DFT results

formula, symmetry, system, theory, result, measured
bismuth ferrite, "R3c, No. 161", spins alternating (0001) planes, HSE, calculated minimum direct energy gap 3.507 eV; largest local magnetic moment (spin contribution) 3.912 Bohr magnetons, BiFeO3 (R3c): ordered moment 3.75 μB (for Fe)
ScAgTi2O6, "I-42m, No. 121", -, MS2, calculated minimum direct energy gap 1.983 eV, -
In3GaSe4, "P3m1, No. 156", -2% uniaxial strain along [11-20], HSE06@PBE, calculated minimum direct energy gap 1.130 eV, -
MgZnO2, "P-6m2, No. 187", -2.25% biaxial strain in the (10-10) plane, GW (G₀W₀@PBE), calculated minimum direct energy gap 3.788 eV, "MgZnO2 (alloy, P63mc): band gap 4.5 eV (film)"